Simulation summary

According to DFT-PBE, ordered AlTe0.5Se0.5 [No. 69] has a calculated density of 4.134 g/cm³, a mean nearest-neighbor separation of 2.675 angstrom, an a of 6.398 angstrom, a unit-cell parameter b of 11.34 angstrom, a unit-cell edge length c of 11.54 angstrom and an average distance from the Al site to the atoms in its nearest-neighbour shell of 3.122 angstrom. At the DFT-r2SCAN level, Y2GeSiO7 [Cm] (+3% uniaxial strain along [001], other dimensions held) shows a calculated electronic band gap of 5.01 eV. At the DFT-PBE level, Ag2 Mg1 Sc1 [No. 225] ((110) biaxial strain, ε = -3.6%) shows an atomic volume of 18.4 Å^3/atom. At the DFT-PBEsol level, Co1 Mg1 O4 Pt2 [No. 10] (remark: doubtful: the average over energy may be far from the value at the Fermi level itself, and can even change the other way) shows an electronic density of states near the Fermi level (within about 0.2 eV) of 0.596 states/eV per atom. At the DFT-PBE level, Bi1 Cd6 Ga1 [No. 166] shows a formation energy of 0.08 eV/atom. At the SevenNet-0 (machine-learned potential) level, ordered Sc0.75Ga0.25N [No. 123] shows a C44 of 122.9 GPa, a ν (Hill average) of 0.267, a vL (polycrystal) of 8.945 km s⁻¹, a vt (polycrystal) of 5.046 km s⁻¹ and a θD from elastic constants of 750.5 K. At the GW (G₀W₀@PBE) level, I4 Zr1 [No. 215] shows a calculated electronic band gap of 4.19 eV. According to DFT-PBE, F3 La1 [No. 62] has an atomic volume of 14.7 Å^3/atom. When F3 La1 (P-3c1) is measured, the volume is 13.74 Å³/atom (diffraction). According to DFT-PBE, Co4Al3Si [R3] (+1.6% biaxial strain in the (0001) plane) has a magnetization M of 0.22 μB/atom. At the DFT-PBEsol level, normal spinel MnGa2O4 (+3% uniaxial deformation along [110], cell otherwise fixed) (remark: doubtful) shows a directionally averaged hole effective mass (harmonic mean) of 3.591 m₀. At the DFT-PBEsol level, clinosafflorite (CoAs2) (+4.5% [010]/[001] shear strain) shows a strain energy of 11.83 meV per atom and a σ_shear of 5.575 GPa. At the DFT-PBE level, a 2D sheet of S5 Se1 Sn2 Zr1 (fixed Sn2GeS5Se cell) shows an ionization energy of 6.33 eV. At the DFT-r2SCAN level, Cd3 S1 Te2 [No. 8] ((001) biaxial strain, ε = +1.2%) shows a me* of 0.10 m₀. At the DFT-PBEsol level, W2MoSi6 [C222] (+3% biaxial strain in the (001) plane, other dimensions held) (remark: without LO-TO splitting) shows a highest optical phonon frequency at Γ of 399 cm-1. According to PBE0, As3 Ba1 La3 S1 [No. 187] has a calculated electronic band gap of 1.94 eV. At the DFT-PBE level, a 2D sheet of ordered BiSbSe0.5S1.5Te shows a calculated direct band gap of 1.309 eV.